DFT results

Compound; Symmetry; System; lab value; Method; Remark; Result
1T-tin diselenide; -; +1.5% axial strain in the [11-20] direction; unstrained SnSe2 (P-3m1): volume = 25.73 Å³/atom (diffraction); HSE06+D3(BJ); -; mean atomic volume 25 Å³ per atom
PdBaO3; R-3; -; -; mTASK; -; electron band mass 2.45 mₑ
Sn2Au; R-3m; +1.5% [11-20]/[0001] shear strain; -; rVV10; -; "D(E) averaged from about 0.2 eV below to about 0.2 eV above E_F 0.505 states/eV per atom; mean Fermi velocity ⟨v_F⟩ 9.381 10⁵ m/s"
Ir2CaAs2; I4/mmm; in the unit cell of SrIr2As2; -; HSE06; -; lowest optical-branch frequency at the BZ center (negative for an imaginary mode) 76.37 cm-1
NiPtCo2Cu2; P4/mmm; (001) biaxial strain, ε = +1%; -; HSE06; doubtful; "strain-induced change in total energy 0.680 meV atom⁻¹; direction-averaged in-plane stress σ_ip (positive for tension) 0.730 GPa"
Ga5N2As2Sb; R3m; -; -; PET-OMAD-S (machine-learned potential); -; formation energy from the elements 0.0 eV per atom
AuRaSeF; P4/nmm; (110) plane strained biaxially by -1.5%, remaining dimensions unchanged; -; B1WC; -; theoretical lowest direct band-gap energy E_dir 1.158 eV
fluorite-type silica; -; -; SiO2 (hexagonal): density = 2650 kg/m³ (298 K); PBEsol; -; "D_calc 4.245 g/cm3; average nearest-neighbor distance ⟨d_NN⟩ 1.969 Å; unit-cell edge length a 4.547 Å; shortest Si nearest-neighbor distance 1.969 Å"
CuBa2O2F; R-3m; -; -; HSE06; doubtful; directionally averaged hole effective mass (harmonic mean) 3.568 mₑ
CuTi2SbP2; Pmm2; -; -; r²SCAN+SOC; -; mean atomic volume 16 Å³ per atom
wurtzite aluminum phosphide; P6_3mc; 3 GPa; AlP (phase not stated) at ambient pressure: band gap = 2.45 eV (approximate); AK13; -; theoretical bandgap 3.1 eV
Al4GeHfO10; Amm2; 2.5 GPa; -; r2SCAN; without LO-TO splitting; highest phonon wavenumber at q = 0 (without LO–TO splitting) 908 cm-1
PdGeS4; P-1; -; -; PBEsol+DMFT; -; "largest persistent d-electron local moment in the paramagnet 0.000 Bohr magnetons; maximum equal-time d-shell moment 0.996 Bohr magnetons"
chalcopyrite magnesium silicon phosphide; -; 1 GPa; MgSiP2 (I-42d) at ambient pressure: volume = 20.65 Å³/atom (diffraction); r2SCAN; -; mean atomic volume 21 Å³ per atom
NbSbP2O10; P4mm; -; -; HSE06; -; theoretical lowest direct band-gap energy E_dir 3.363 eV
Al2ScLuO6; R3; -; -; WC; doubtful: it includes the strain energy of another functional's geometry; formation energy from the elements -3.3 eV per atom